Calculated properties

Q: What does r2SCAN+SOC give for the (100) surface of ZnGeO3 (space group Pnma) (7.6 Å film)?
A: The calculated smallest direct gap is 2.178 eV.

Q: What does DFT-LDA give for a sheet of InTe (space group R-3m, rhombohedral) (1L)?
A: The calculated smallest direct gap is 1.289 eV.
In experiments on InTe (P63/mmc), the band gap is 1.8 eV (film, 2 layers, scanning tunnelling spectroscopy).

Task: estimate the HSEsol+SOC result for the ordered Ga0.5Al0.5Sb (100) surface (space group Pmn2_1, orthorhombic) (film 8.7 angstroms in thickness).
Answer: calculated smallest direct gap 1.660 eV

Q: What does PBEsol+D3(BJ) give for KNaCu2Te2 (space group P-3m1)?
A: The calculated smallest direct gap is 0.585 eV.